At the r2SCAN meta-GGA level, the (101) surface of Ir2AuSi2 in I4/mmm (6.9 Å film) shows a calculated band gap of 0.00 eV.
At the r2SCAN meta-GGA level, a neutral Oᵢ center in cubic LiSr₄Fe₃O₁₂ in Im3̄m (40-atom simulation cell) shows a max. displacement of host atoms of 0.328 angstrom.
At the HISS level, a (100)-oriented film of Sr₂Ni₃ (~8 Å thick) shows a calculated band gap of 0.00 eV.
At the SevenNet-l3i5 (machine-learned potential) level, monoclinic Sr₂PdGe₂ in C2/m (remark: without LO-TO splitting) shows a top zone-centre optical mode of 222 cm-1.
According to BEEF-vdW, a neutral Pd_Pt center (site 3 of 5) in tetragonal WPt₁₄Pd in P4/mmm (vs. pure elements, 32 atoms/cell) has a ΔEf of -0.02 eV.
At the WC level, Si substituting for Al (site 4 of 6) in ScAl3N4 in P3m1 (1 in 18) (remark: doubtful: the moment doesn't fit the electron count, so bands are partly filled on this k-mesh) shows a net spin magnetisation per cell of 0.842 μB and a largest single-site spin moment (m_max) of 0.139 μB.
At the DFT (PBEsol) level, a Sn_Al center (site 3 of 5) in monoclinic InAl₅Sb₆ in Pm (1 of 10 replaced) shows a lattice parameter along the a axis of 7.702 angstrom, a lattice constant b of 4.440 angstrom, a lattice constant c of 10.83 angstrom, an average distance from the dopant site to its 4 nearest neighbors of 2.867 angstrom and a relative variation of the volume per atom of 2.373 %.
According to HSE06 hybrid DFT, a Co_Ga center in Cr₂GaC MAX phase (1 of 8 replaced) (remark: doubtful: the cell isn't fully relaxed) has an electronic DOS in a window of about ±0.4 eV centered on the Fermi energy of 0.278 states/eV per atom, a spin polarization around the Fermi energy of -10.00 %, a net spin magnetisation per cell of 38.95 μB and a largest single-site spin moment (m_max) of 2.570 μB.
According to DFT-LDA, orthorhombic Sc₅Co₂In₄ in Pbam has an electronic DOS in a window of about ±0.4 eV centered on the Fermi energy of 0.683 states/eV per atom.
According to DFT (PBEsol), a (100)-oriented film of Y₂Pd₂In (~8 Å thick) has a workfunction of 3.21 eV.
According to r²SCAN+SOC, a Li_Pd center in tetragonal Pd₂AuAl in P4/mmm (1 of 16 replaced) has an electronic DOS in a window of about ±0.4 eV centered on the Fermi energy of 0.313 states/eV per atom.
According to r2SCAN meta-GGA, rhombohedral TaCo₂Ni in R3̄m has an electronic DOS in a window of about ±0.4 eV centered on the Fermi energy of 0.753 states/eV per atom.
According to DFT-LDA, the (11-20) surface of Y2CS in P63/mmc (9.2 Å film) (remark: doubtful: it includes the strain energy of another functional's geometry) has a γ_surf of 1.77 J/m2.
According to r2SCAN meta-GGA, a neutral Oᵢ center in tetragonal Rb₄IrO₄ in I4/m (36-atom simulation cell) (remark: not the ground state) has a max. displacement of host atoms of 0.186 angstrom.
At the r2SCAN meta-GGA level, B substituting for C in LaCo3CuC in P6/mmm (1 in 6) shows an energy of substitution of -0.34 eV.
At the HSE06 hybrid DFT level, a neutral Vac_Cd center in tetragonal Ag₂CdGeS₄ in I4̄2m (32-atom simulation cell) shows a calculated largest eigenvalue gap in the neighborhood of the Fermi level of 1.600 eV and a calculated E_gap (HOMO-LUMO) of 0.000 eV. In the lab, undoped Ag2CdGeS4 (Pna21) shows a band gap of 2.32 eV (UV/vis/NIR diffuse reflectance).